GGA-PBEsol gives HgMgTe2 (space group P-4m2, #115) (ε_biax = +0.5% in the (001) plane) a V/N of 34.0 Å³ per atom. LDA gives Ca2BaO3 (space group Immm, #71) (remark: doubtful) a reciprocal of the direction-averaged inverse hole effective mass of 0.801 mₑ. PET-OMat-S (machine-learned potential) predicts that magnesium metasilicate post-perovskite (space group Cmcm, #63) (+1% axial strain in the [010] direction) has a V/N of 8.5 Å³ per atom. Experiment gives unstrained MgSiO3 (Pbca) a volume of 10.43 Å³/atom (diffraction). HSE gives InTi2C (space group P6_3/mmc, #194) ([0001] axis strained by -2.25%, remaining dimensions unchanged) a density of states within about 0.2 eV of the Fermi energy of 0.220 states/eV per atom, an E_strain of 6.958 meV atom⁻¹ and an applied uniaxial stress (σ > 0 for tension) of -6.731 GPa. WC predicts that Zn7MgSSe7 (space group P3m1, #156) has a reciprocal of the direction-averaged inverse hole effective mass of 0.352 mₑ. r2SCAN+D3(BJ)-ATM gives Lu3O4Br (space group P4/mmm, #123) a frequency of the lowest Γ-point optical mode (negative values denote imaginary frequencies) of -46.07 1/cm, a one-third of the trace of the high-frequency dielectric tensor of 4.187, a n_avg (long-wavelength limit, mean over directions) of 2.046 and a double refraction (ne − no) of -0.174. r²SCAN predicts that CdCa2O3 (space group P-3m1, #164) (remark: without LO-TO splitting) has an ω_max(Γ) of 506 1/cm. GGA-PBEsol gives SnPd2La2 (space group Immm, #71) a polycrystalline longitudinal sound velocity of 3.816 km s⁻¹, a transverse acoustic velocity vT in polycrystalline form of 1.837 km s⁻¹ and a Debye temperature ΘD from the average sound velocity of 214.7 K. r²SCAN gives AuCs2As (space group Cmcm, #63) (at 2 gigapascals) a V/N of 33.7 Å³ per atom. GGA-PBEsol predicts that CoZn2Al6 (space group P-62m) has a K0 of 91 GPa. HSE gives GaKGeS4 (space group I-4, #82) (at the lattice parameters of KGaSnS4) a calculated lowest direct band-gap energy E_dir of 3.691 eV. AFQMC predicts that SiO2 (space group I-42d) has an E_coh of 6.481 eV/atom. When SiO2 (α-quartz, P3121) is measured, the cohesive energy is 6.41 eV per atom. HSE predicts that CuBa4NaC2O10 (space group I-42m, #121) has a calculated band gap of 2.75 eV. r²SCAN predicts that MoSi2-type Au2Al (space group I4/mmm) (remark: doubtful) has a unit-cell edge length c of 8.824 Å. PBEsol+D3 predicts that CaMgAu2Al (space group I-4m2) has a V/N of 20.4 Å³ per atom. B1WC predicts that Cu2HgBr2ClI (space group P1) has a calculated band gap of 1.61 eV.